Simulation summary

| crystal | symmetry | experimental value | functional | remark | formation energy [eV/atom] |
|---|---|---|---|---|---|
| C15 Rh2La | Fd-3m | - | PET-OMat-S (machine-learned potential) | - | -0.7 |
| NaLi3Cl4 | Pm-3m | - | PET-OMAD-S (machine-learned potential) | - | -1.8 |
| TiSiC2 | P3m1 | - | DFT (r2SCAN) | - | -0.3 |
| CuTiS2 | P-3m1 | - | RPBE | - | -0.8 |
| ScGaAlN3 | P3m1 | - | PET-OMAD-S (machine-learned potential) | - | -1.2 |
| GaBP2 | P-4m2 | - | PET-OMat-S (machine-learned potential) | - | -0.2 |
| AlScN2 | P3m1 | - | RPBE | - | -1.3 |
| InTi2N | P63/mmc | - | DFT-PBEsol | - | -1.2 |
| NbHfC2 | P4/mmm | - | revPBE | - | -0.8 |
| HfSiC2 | P3m1 | - | optB88-vdW | - | -0.2 |
| Ni2Pt3 | P-3m1 | - | DFT-PBE | - | 0.2 |
| AlB2-type TiB2 | - | formation enthalpy = -323.9 kJ/mol | PET-OMat-S (machine-learned potential) | - | -1.0 |
| Mo2SiP | P-6m2 | - | DFT-PBE | - | -0.5 |
| Ru2W | I4/mmm | - | PET-MAD-S 1.6 (machine-learned potential) | - | 0.1 |
| MoHfC2 | P-4m2 | - | DFT-PBEsol | - | 0.1 |
| HgCdS2 | P-4m2 | - | PET-OMAD-S (machine-learned potential) | - | -0.4 |
| Zn3MgTe4 | I-42m | - | PBE+D3(BJ) | doubtful: it includes the strain energy of another functional's geometry | -0.5 |
| Ru2LaSi2 | I4/mmm | - | optB88-vdW | - | -0.8 |
| Ga2PAs | R-3m | - | DFT (LDA) | - | -0.1 |
| Pb4Te3Se | Pm-3m | - | DFT-PBEsol | - | -0.4 |
| IrAl2Nb | P4/mmm | - | DFT (r2SCAN) | - | -0.6 |
| Na4BrF3 | Pm-3m | - | DFT-PBEsol | - | -2.3 |
| TaW3 | P42/mmc | - | DFT (r2SCAN) | - | 0.1 |
| VTaC2 | P-6m2 | - | PET-MAD-S 1.6 (machine-learned potential) | - | -0.5 |
| MoVTiC2 | R3m | - | DFT (r2SCAN) | - | -0.6 |
| Nb2WHfN4 | P-6m2 | - | PET-MAD-S 1.6 (machine-learned potential) | - | -1.2 |
| ZnCSe3 | R-3c | - | RPBE | - | 0.3 |
| ZnMgTe2 | R3m | - | LAK | - | -0.8 |
| CaPd2P2 | I4/mmm | - | MS2 | doubtful: it includes the strain energy of another functional's geometry | -0.8 |
| W2Ti | I4/mmm | - | PET-OMat-S (machine-learned potential) | - | 0.0 |
| Ru2Ti | Cmmm | - | DFT-PBEsol | - | -0.3 |
| Ni2YB2C | I4/mmm | - | DFT-PBEsol | - | -0.6 |